Formula, Symmetry, System, Method, Remark, Result, expt.
LaNi2GeSb, No. 129, -, PET-OMat-S (machine-learned potential), -, formation energy -0.7 eV/atom, -
SO2Cl2, Fdd2, at 2 GPa, HSE06+D3, -, computed smallest direct gap 5.919 eV, -
AgGaS2, No. 156, uniaxial strain ∥ [11-20]: +1.5%, DFT (LDA), -, "energy relative to the unstrained cell 0.950 meV/atom; uniaxial stress, positive in tension 1.104 GPa", -
rutile GeO2, -, -, rigid-ion Morse (force field), -, volume 9 Å³/atom, volume 9.21 Å³/atom (diffraction)
C2H6Cd, No. 14, at 2 GPa, M08-SO, -, computed band gap 6.8 eV, -
CsRbSnI6, P4/nmm, -, DFT-HSE06, -, computed band gap 0.6 eV, -
CaInAlSe4, No. 82, biaxially strained by +1% in the (100) plane, OFR2, -, mean electron effective mass 0.30 m_e, -
AuInGeSe2S2, No. 5, -, DFT-r2SCAN, -, mean electron effective mass 0.16 m_e, -
Zr3Ni4Ge4, Immm, -, DFT-r2SCAN, -, lattice constant a 3.917 Å; lattice constant b 6.501 Å; lattice constant c 12.93 Å; density 8.057 g/cm³; mean distance to the nearest neighbour 2.501 Å; shortest distance from Ni to its first shell of neighbours 2.385 Å, -
CrB-type ScSi, -, at 2 GPa, MS1, -, density of states within about 0.2 eV of the Fermi level 0.480 states/eV per atom; mean Fermi velocity 4.660 10⁵ m/s, -
Y3C2, No. 166, -, DFT-PBEsol, -, volume 21 Å³/atom, -
C4Br4S3, No. 2, -, r2SCAN+rVV10, doubtful, hole mass (harmonic mean over directions) 2.750 m_e, -